First-principles data

According to r2SCAN, aluminum nitride (-1% [0001] uniaxial strain) has a mean atomic volume of 10 Å³ per atom. Experiment gives unstrained AlN (P63mc) a volume of 10.43 Å³/atom (diffraction).
According to PET-OMat-S (machine-learned potential), In2Al3P4Sb (space group R3m) (+1% biaxial strain in the (11-20) plane) has a mean atomic volume of 25 Å³ per atom.
At the rev-vdW-DF2 level, hexagonal LaRhP (space group P$\bar{6}$m2) shows a mean atomic volume of 20 Å³ per atom.
At the HSE06+D3(BJ) level, monoclinic Zr$_{2}$TiSSe$_{5}$ (space group Cm) (under 2 GPa pressure) shows a mean atomic volume of 21 Å³ per atom.
At the PBEsol level, SrGeSe2 (space group Cm) shows a mean atomic volume of 27 Å³ per atom.
According to HSE06+D3(BJ), triclinic Si$_{3}$GeTe$_{4}$I$_{4}$ (space group P1) (-2.25% isotropic strain within the (010) plane) has a mean atomic volume of 32 Å³ per atom.
According to HSE06, tetragonal AgAuIn$_{2}$S$_{4}$ (space group I$\bar{4}$) has a mean atomic volume of 25 Å³ per atom.
According to PET-MAD-S 1.6 (machine-learned potential), Ba2Ra4As3I3 (space group P-1) has a mean atomic volume of 45 Å³ per atom.
According to PET-MAD-S 1.6 (machine-learned potential), orthorhombic FrCs$_{3}$Br$_{4}$Cl$_{4}$ (space group Amm2) has a mean atomic volume of 42 Å³ per atom.
According to MS0, cubic zinc hexafluorotitanate (space group Fm$\bar{3}$m) has a mean atomic volume of 15 Å³ per atom.
At the r²SCAN+rVV10 level, monoclinic TiWS$_{2}$Se$_{2}$ (space group Cm) shows a mean atomic volume of 20 Å³ per atom.
At the PBEsol level, monoclinic SnGe$_{3}$C$_{2}$ (space group Cm) (under 4 GPa pressure) shows a mean atomic volume of 16 Å³ per atom.
At the PBEsol+D3(BJ) level, tetragonal InGa$_{2}$Al$_{2}$Sb$_{5}$ (space group I$\bar{4}$m2) shows a mean atomic volume of 29 Å³ per atom.
At the PET-MAD-S 1.6 (machine-learned potential) level, monoclinic Ba$_{2}$N$_{2}$F (space group C2/c) (-1% isotropic strain within the (001) plane) shows a mean atomic volume of 21 Å³ per atom.
According to PET-MAD-S 1.6 (machine-learned potential), cubic SrLaCuGa (space group F$\bar{4}$3m) has a mean atomic volume of 26 Å³ per atom.
At the LDA level, cubic Ir$_{2}$Si (space group Fm$\bar{3}$m) shows a mean atomic volume of 14 Å³ per atom.